trigonal CsLiGeF₆ in P312, no. 149 by WC → CBM effective mass 0.72 m_0
cubic HfCu₄Ga in F-43m, no. 216 by HSE06 → electronic DOS in a window of about ±0.2 eV centered on the Fermi energy 0.427 states/eV per atom, elastic stiffness c11 118.9 GPa, elastic stiffness c12 139.0 GPa, elastic stiffness c44 63.43 GPa
orthorhombic GaAl₃N₃P in Amm2, no. 38, at a pressure of 1.5 GPa by HSE06 → mean atomic volume 12.6 A^3/atom
hexagonal SrAg₂Al₃ in P6/mmm, no. 191 by r2SCAN → ΔHf -0.30 eV/atom
tetragonal AgCuSn₄ in P4/mmm, no. 123 by HSE06 → lowest ω_opt(Γ) (< 0 if imaginary) 40.82 cm-1
triclinic AlIn₅SbAs₅ in P1, no. 1 by PBEsol → GH 23.58 GPa, VRH-averaged elastic modulus E 61.07 GPa, highest Γ-point phonon frequency of the simulation cell 311.6 cm-1, energy relative to the composition-weighted average of In₆SbAs₅ and Al₆SbAs₅ in their Cm forms 4.829 meV/atom, isotropic Poisson ratio (VRH) 0.295, theoretical Vickers hardness (Hv, empirical model) 3.561 GPa
monoclinic Li₂PbGeS₃Se in Cm, no. 8, ε_biax = +2% in the (010) plane by PET-MAD-S 1.6 (machine-learned potential) → E_strain 3.310 meV/atom, mean in-plane stress (negative in compression) 1.174 GPa
hexagonal HfNbCSb in P6₃mc, no. 186 by r2SCAN → ρ_calc 10.11 g/cm³, mean NN distance 2.418 Å, lattice parameter along the a axis 3.423 Å, c 13.12 Å, average of the 3 shortest interatomic distances from the Nb site 2.265 Å
orthorhombic KNbO₃, ε_biax = +0.8% in the (010) plane by PBEsol → mean atomic volume 13.0 A^3/atom; vs measured: unstrained KNbO3 (Amm2): volume = 12.94 Å³/atom (diffraction)
HfZrSi4C6 in Cm by r2SCAN → mean atomic volume 12.1 A^3/atom
monoclinic NaGaSe₂O₈ in C2/m, no. 12 by PBEsol → bulk modulus B 38 GPa
rhombohedral CuSn₂Sb in R-3m, no. 166, at the lattice parameters of AuSn₂Sb by r2SCAN → calculated band gap Eg 0.00 eV
tetragonal V₄TiC₄ in I4/m, no. 87 by GFN1-xTB (tight binding) → mean atomic volume 9.6 A^3/atom
monoclinic WMoGe₂Si₂ in Cm, no. 8 by r2SCAN → resistivity ρ at 300 K 17.3 micro-ohm cm
W2Al in I4/mcm by PET-OMat-S (machine-learned potential) → highest Γ-point phonon frequency of the simulation cell 524.1 cm-1
orthorhombic Ru₂AgCu₃ in Amm2, no. 38, at a pressure of 1.5 GPa by PBEsol → mean atomic volume 13.1 A^3/atom
trigonal LuCuSSe in P3m1, no. 156 by r2SCAN (remark: without LO-TO splitting) → highest Γ-point phonon frequency 325 cm-1
tetragonal AgInBr₄ in I-4, no. 82, at a pressure of 3 GPa by PBEsol+D3(BJ) (remark: doubtful: it relaxed to a cell whose proportions differ from the given one's by over 8%; without LO-TO splitting) → highest Γ-point phonon frequency 237 cm-1
monoclinic Cs₂Li₂PtO₄ in C2/m, no. 12 by PBEsol (remark: doubtful) → average high-frequency dielectric constant 5.331, static refractive index n(0) averaged over directions 2.309
cubic Pd₃In in Pm-3m, no. 221 by PET-OMAD-S (machine-learned potential) → mean atomic volume 15.6 A^3/atom
trigonal HfNbSe₃Te in P3m1, no. 156 by rVV10 → ΔHf -0.85 eV/atom
φ-AgIn₂, at a pressure of 2 GPa by PBEsol → lowest ω_opt(Γ) (< 0 if imaginary) 54.09 cm-1
orthorhombic ZnRuGa in Pmmm, no. 47, at the lattice parameters of MgRuGa by PBEsol → electronic DOS in a window of about ±0.2 eV centered on the Fermi energy 0.536 states/eV per atom, Fermi velocity averaged over the Fermi surface 5.283 10⁵ m/s, polarization-averaged intraband plasma energy 5.460 eV, ⟨ρλ⟩ (orientational average) 11.52 10⁻¹⁶ Ω m²
RhPt2Zn in Cmmm, -1.5% biaxial strain in the (001) plane by r2SCAN → lattice parameter along the a axis 5.433 Å, cell length b 7.481 Å, c 2.778 Å, ρ_calc 16.43 g/cm³, mean NN distance 2.697 Å, minimum first-shell coordination distance d_min of Zn 2.697 Å
Sc6CoIr3Sn2 in I4mm by r2SCAN → ΔHf -0.84 eV/atom
cubic Mg₄HfGeO₈ in F-43m, no. 216 by PBEsol → lowest ω_opt(Γ) (< 0 if imaginary) 142.2 cm-1, average high-frequency dielectric constant 3.566, average lattice thermal conductivity at 300 K 11.19 W/mK, average κL at 300 K (isotopically pure) 11.36 W/mK, static refractive index n(0) averaged over directions 1.889, birefringence (ne − no) 0.000
tetragonal Ga₂GeS in I-42d, no. 122, at a pressure of 4 GPa by r2SCAN → mean atomic volume 20.9 A^3/atom
tetragonal Ti₂Rh in I4/mmm, no. 139, ε_biax = +1% in the (100) plane by PBEsol (remark: without LO-TO splitting) → highest Γ-point phonon frequency 339 cm-1
tetragonal HfZrAg in I4mm, no. 107 by optPBE-vdW → mean atomic volume 21.2 A^3/atom
HfTiMoPt in P4mm by TM → ΔHf -0.58 eV/atom
tetragonal Pd₅Pb₇ in I4mm, no. 107, at the lattice parameters of Pd₅Sn₇ by HSE03 → electronic DOS in a window of about ±0.4 eV centered on the Fermi energy 0.365 states/eV per atom
orthorhombic CH₃Cl in Cmc2₁, no. 36, at a pressure of 1.5 GPa by optB88-vdW → lowest ω_opt(Γ) (< 0 if imaginary) 99.50 cm-1